{"compound": "manganese tungstate (MnWO₄)", "space_group": "P2/c, monoclinic", "method": "r²SCAN+U", "net magnetic moment [μB per atom]": 0.0}
{"compound": "Y2ZrO5", "space_group": "Cmcm", "system": "temperature: 300", "method": "Boltzmann equation in r²SCAN", "mean lattice thermal conductivity in r2SCAN at 300 K [W/(m K)]": 11.3, "lattice thermal conductivity in its worst direction at 300 K by the Boltzmann equation in r2SCAN [W/(m K)]": 8.57, "ratio of the best direction's lattice thermal conductivity to the worst's at 300 K by the Boltzmann equation in r2SCAN": 1.58, "mean width of the phonons, as a share of their frequency, at 300 K by the Boltzmann equation in r2SCAN [%]": 1.77, "share of the lattice thermal conductivity that is tunnelling between modes at 300 K by the Boltzmann equation in r2SCAN [%]": 3.85}
{"compound": "TiPt₆Sn", "space_group": "I4/mmm, tetragonal", "method": "r²SCAN", "net magnetic moment [μB per atom]": 0.0}
{"compound": "TlCu₃In₆GeTe₁₃", "space_group": "R3, rhombohedral", "method": "r²SCAN+rVV10", "volume [Å³ per atom]": 33}
{"compound": "GeBrCl₂", "space_group": "C2/c, monoclinic", "method": "G₀W₀@r²SCAN", "narrowing of the bands at the Fermi level by G0W0 from r2SCAN [%]": -20, "occupied bandwidth by G0W0 from r2SCAN [eV]": 6.06, "quasiparticle weight Z at the Fermi level by G0W0 from r2SCAN": 0.60}
{"compound": "Ba₂TaO₄", "space_group": "Pnma, orthorhombic", "method": "r²SCAN", "remark": "the magnetic order is undecided", "net magnetic moment [μB per atom]": 0.1}
{"compound": "CdBeO₂", "space_group": "I-42d, tetragonal", "method": "r²SCAN", "lattice thermal conductivity in its best direction at 300 K by the Boltzmann equation in r2SCAN [W/(m K)]": 8.99}
{"compound": "Hg₃Mo₈Se₁₆(0001)", "space_group": "P-3m1, trigonal", "method": "r²SCAN+rVV10", "ionization potential [eV]": 5.2}
{"compound": "gallium phosphide (GaP)", "space_group": "Pnnm, orthorhombic", "method": "r²SCAN", "volume [Å³ per atom]": 21, "measured": "GaP (F-43m): volume = 20.24 Å³/atom (diffraction)"}
{"compound": "Ra₂CuO₃", "space_group": "Cmcm, orthorhombic", "method": "r²SCAN+U", "calculated band gap [eV]": 1.4}
{"compound": "Be₂ScSbO₆", "space_group": "R-3, rhombohedral", "method": "r²SCAN", "volume [Å³ per atom]": 10}
{"compound": "MgZnS2", "space_group": "Pna21", "method": "HSE06", "calculated band gap [eV]": 4.0}